With rigid-ion Morse (force field), we obtain for SnSiGe2O8 (P2/m, #10) (sheared by +3.38% between the [001] and [010] axes) (remark: without LO-TO splitting) a top zone-centre optical mode of 960 cm-1. With GGA-PBE, we obtain for 6H-ZnS (-3% [0001] uniaxial strain) (remark: without LO-TO splitting) a top zone-centre optical mode of 336 cm-1. When unstrained ZnS (F-43m) is measured, the highest zone-centre phonon is 277 cm⁻¹ (Raman scattering at room temperature).